DFT results

2H-niobium diselenide, S at the Se position, 1 in 16 by rev-vdW-DF2 (remark: doubtful: it includes the strain energy of another functional's geometry) => substitutional energy -0.55 eV
Sr2Pd2Ag in No. 127, Pt at the Pd position, 1 in 12 by HSEsol => D(E) averaged from about 0.4 eV below to about 0.4 eV above E_F 0.379 states/eV per atom
(100)-oriented KAg2SbSe4 surface in No. 121, 14.0 Å film by HSE06 (remark: doubtful: the cells may differ in a second way, such as a distortion that only some of them made, so their differences needn't come from the stated change) => avg. NN distance r_NN 2.626 Å
ZnHg3S2TeSe in No. 44 by r2SCAN => formation energy -0.32 eV/atom
silver thiophosphate in No. 31, In at the Ag position (site 1 of 2), 1 in 12 by TPSSh => calculated largest gap near E_F 2.239 eV, calculated gap between the highest occupied and lowest unoccupied levels 2.239 eV; vs expt.: undoped Ag3PS4 (Pmn21): optical gap = 2.43 eV (at room temperature, by diffuse reflectance)
Sr6Zn5Al in No. 65 by PBEsol => θ_D^el 230.3 K
Sr2FeO3F in No. 107 by mTASK => largest single-site spin moment (m_max) 4.076 μ_B
famatinite InGa3As4, Ge at the Ga position (site 2 of 2), 1 in 12 by HSE06 => calculated largest gap near E_F 0.686 eV, calculated gap between the highest occupied and lowest unoccupied levels 0.000 eV; vs expt.: In0.25Ga0.75As (alloy, F-43m): band gap = 1.18 eV (film, strained on GaAs, optical measurement)
(11-20)-oriented barium zinc oxysulfide surface in No. 156, 4.0 Å film by r2SCAN => ionization energy 4.32 eV
RbNbS3 in No. 36 by PBEsol (remark: without LO-TO splitting) => highest Γ-point phonon frequency 445 cm^-1
Cd5ZnS5Te in Cm, P substituting for S (site 3 of 5), 1 in 15 by mTASK => calculated largest gap near E_F 2.204 eV, calculated gap between the highest occupied and lowest unoccupied levels 0.000 eV
Ta2VMo3 in R-3m by r2SCAN => formation energy -0.07 eV/atom
Pd3NiZn2 in No. 65 by r2SCAN => magnetic moment 0.12 μB per atom
TaSe2 in C2/m by rVV10 => volume per atom 22.7 Å3/atom; vs expt.: TaSe2 (P63/mmc): volume = 21.58 Å³/atom (diffraction)
La2Ni2GeAs in No. 187 by r2SCAN => D(E) averaged from about 0.4 eV below to about 0.4 eV above E_F 0.651 states/eV per atom
Ti2NbRuAl4 in No. 47, neutral Ti on the Al site (next to 4 Al, 4 Nb and 4 Ti), 32-atom cell, from the pure elements by r²SCAN+SOC => defect formation enthalpy ΔH_f 0.67 eV